Simulation summary

B20 cobalt monosilicide
functional: MS2
net magnetization: 0.00 μ_B/atom

C15 Fe2Gd in Fd-3m
functional: r²SCAN+rVV10
net magnetization: 1.12 μ_B/atom
observed: saturation moment per atom 1.13 μB (MgCu2 type)

tetragonal ZnEu2Ge2OS6 in P-421m
functional: vdW-DF2
remark: in its own antiferromagnetic order
net magnetization: 0.00 μ_B/atom

CeNi2Al3 in P6/mmm
functional: vdW-DF2
net magnetization: 0.00 μ_B/atom

orthorhombic europium(III) fluoride in Pnma
functional: rVV10
net magnetization: 1.50 μ_B/atom

monoclinic WO2 in P21/c
functional: r2SCAN meta-GGA
net magnetization: 0.00 μ_B/atom

cubic iron germanide
functional: vdW-DF-cx
net magnetization: 0.52 μ_B/atom
observed: saturation moment per atom 0.5 μB (cubic B20)

monoclinic Mo10K3O30 in C2/m
functional: rev-vdW-DF2
net magnetization: 0.00 μ_B/atom

orthorhombic Al2Fe3Si4 in Cmcm
functional: PBE0
net magnetization: 0.01 μ_B/atom

9R-BaRuO3 in R-3m
functional: vdW-DF3-opt2
remark: in its own antiferromagnetic order
net magnetization: 0.00 μ_B/atom
observed: BaRuO3 (3C cubic perovskite, Pm-3m): saturation moment per atom 0.16 μB

Ce6Si4S17 in P-1
functional: r²SCAN+D4
net magnetization: 0.07 μ_B/atom

triclinic YbNaP2S6 in P-1
functional: revPBE+D3
net magnetization: 0.09 μ_B/atom